{"compound": "Ag4CuPd7", "space_group": "P-3m1, trigonal", "method": "r2SCAN", "volume [Å^3/atom]": 15}
{"compound": "ScTe5", "space_group": "Cmcm", "method": "r2SCAN+rVV10", "L*": 74, "color coordinate a*": 1, "b* (CIELAB color)": 11, "C*_ab": 11}
{"compound": "C5H7N3S", "space_group": "P21/c", "method": "r2SCAN + spin-orbit coupling", "SOC-induced valence-band spin splitting [meV]": 0.00, "spin-splitting parameter α of the valence band [eV Å]": 0.00, "spin splitting of the conduction band [meV]": 0.00, "linear spin-splitting coefficient of the conduction band [eV Å]": 0.00}
{"compound": "Sr2LaGa4", "space_group": "Immm", "method": "r2SCAN", "unscreened Drude ħω_p [eV]": 2.39, "smallest principal Drude plasma energy ħω_p [eV]": 1.24, "solar absorptance at zero transmittance [%]": 52, "light transmittance τ_v of a 10 nm layer [%]": 29, "average interband ε₂ between 800 and 2500 nm": 20}
{"compound": "Al3Mn", "space_group": "I4/mmm, tetragonal", "method": "r2SCAN", "ε′(633 nm)": 5.6, "imaginary part of the dielectric constant at a wavelength of 633 nm": 33}
{"compound": "PbYZr2", "space_group": "Cmcm, orthorhombic", "method": "r2SCAN", "R(450 nm) [%]": 46, "R(550 nm) [%]": 53, "R(633 nm) [%]": 50, "R(650 nm) [%]": 50}
{"compound": "Ca4ZnTa3N8", "space_group": "R-3m", "method": "r2SCAN", "Zn 3d PDOS per atom integrated over occupied states": 10, "band center ε_3d − E_F of occupied Zn states [eV]": -6.99, "Ta 5d PDOS per atom integrated over occupied states": 2.8, "band center ε_5d − E_F of occupied Ta states [eV]": -4.84, "N 2p PDOS per atom integrated over occupied states": 4.5, "band center ε_2p − E_F of occupied N states [eV]": -4.02}
{"compound": "α-zirconium", "space_group": "P63/mmc, hexagonal", "lab value": "C11 = 143.4 GPa (single crystal, ultrasonic), C12 = 72.8 GPa (hcp, single crystal, 298 K), C13 = 65.3 GPa (single crystal, 298 K), C33 = 171.6 GPa (α, single crystal, 73 K), C44 = 32 GPa (hcp, single crystal, 298 K)", "method": "r2SCAN", "11 component of the elastic stiffness tensor in Voigt notation [GPa]": 154, "12 component of the elastic stiffness tensor in Voigt notation [GPa]": 63.4, "13 component of the elastic stiffness tensor in Voigt notation [GPa]": 63.6, "33 component of the elastic stiffness tensor in Voigt notation [GPa]": 169, "44 component of the elastic stiffness tensor in Voigt notation [GPa]": 33.8}
{"compound": "PbICl", "space_group": "Pnma", "method": "HSE06", "theoretical minimum direct band gap [eV]": 3.59, "theoretical band gap with SOC [eV]": 2.77, "theoretical direct band gap with SOC [eV]": 2.82}
{"compound": "La2PdRh", "space_group": "C2/m, monoclinic", "method": "r2SCAN", "interband ε_2 at 3 eV": 15, "interband ε_2 at 5 eV": 8.2}
{"compound": "F11NpPu2", "space_group": "Ibam, orthorhombic", "method": "r2SCAN+U", "theoretical band gap with SOC [eV]": 0.00}
{"compound": "Ca2Cu9La", "space_group": "R-3m, rhombohedral", "method": "r2SCAN", "volume-normalized absorption cross section of a small nanosphere in water (400–700 nm) [μm²/μm³]": 26, "volume-normalized absorption cross section of a small nanosphere in water (700–1350 nm) [μm²/μm³]": 3.8}
{"compound": "V6ZnGa2", "space_group": "P-1", "method": "r2SCAN", "V 3d PDOS per atom integrated over occupied states": 4.0, "band center ε_3d − E_F of occupied V states [eV]": -1.52, "Zn 3d PDOS per atom integrated over occupied states": 9.9, "band center ε_3d − E_F of occupied Zn states [eV]": -7.20, "Ga 4s PDOS per atom integrated over occupied states": 1.1, "band center ε_4s − E_F of occupied Ga states [eV]": -7.26}
{"compound": "Nb2TaTi", "space_group": "P4/mmm, tetragonal", "method": "r2SCAN", "bulk modulus [GPa]": 148}
{"compound": "B20 manganese monosilicide", "lab value": "saturation magnetisation = 0.188 T (field-induced saturation, low temperature)", "method": "r2SCAN + spin-orbit coupling", "spin-only saturation magnetization μ₀M_s [T]": 1.00}
{"compound": "MgO12P3SnTi", "space_group": "R3c, rhombohedral", "method": "r2SCAN+U", "K_0 [GPa]": 131}
{"compound": "Cs2CuI2Br4", "space_group": "I4/mmm", "method": "r2SCAN+rVV10", "N_v at 300 K [cm⁻³]": 1.4e+20, "splitting between the top valence band and the next same-spin band [eV]": 0.41, "E_VBM − E_VBM(opposite spin) [eV]": 0.36}
{"compound": "As2Ba2MnO2Zn2", "space_group": "I4/mmm, tetragonal", "method": "r2SCAN", "11 component of the elastic stiffness tensor in Voigt notation [GPa]": 138, "12 component of the elastic stiffness tensor in Voigt notation [GPa]": 66.5, "13 component of the elastic stiffness tensor in Voigt notation [GPa]": 39.0, "33 component of the elastic stiffness tensor in Voigt notation [GPa]": 80.5, "44 component of the elastic stiffness tensor in Voigt notation [GPa]": 47.5, "66 component of the elastic stiffness tensor in Voigt notation [GPa]": 58.2}
{"compound": "La4YIn", "space_group": "P21/m", "method": "r2SCAN", "K_0 [GPa]": 34}
{"compound": "AsBa2BiSn", "space_group": "P21/m, monoclinic", "method": "r2SCAN+rVV10", "average QTAIM atomic volume of Ba [Å^3]": 31.7, "average QTAIM atomic volume of Sn [Å^3]": 34.9, "average QTAIM atomic volume of Bi [Å^3]": 56.8, "average QTAIM atomic volume of As [Å^3]": 41.4}
{"compound": "Li3Mn2S6U", "space_group": "C2/m, monoclinic", "method": "r2SCAN", "ΔE_f [eV per atom]": -1.5}
{"compound": "cadmium sulfate", "space_group": "Cmcm, orthorhombic", "method": "r2SCAN", "V_zz at the Cd nucleus [×10²¹ V/m²]": -4.49, "(V_xx − V_yy)/V_zz at the Cd site": 0.82, "V_zz at the S nucleus [×10²¹ V/m²]": -1.06, "(V_xx − V_yy)/V_zz at the S site": 0.92, "magnitude of C_Q(S) [MHz]": 1.78, "frequency of the uppermost S NQR line [MHz]": 1.01}
{"compound": "In2PdTi", "space_group": "P4/mmm, tetragonal", "method": "r2SCAN", "average QTAIM atomic volume of Ti [Å^3]": 14.1, "average QTAIM atomic volume of Pd [Å^3]": 18.4, "average QTAIM atomic volume of In [Å^3]": 20.3}
{"compound": "Mg2MnB6", "space_group": "Pbam", "method": "r2SCAN", "electronic density of states at the Fermi level N(E_F) [per eV per atom]": 0.095}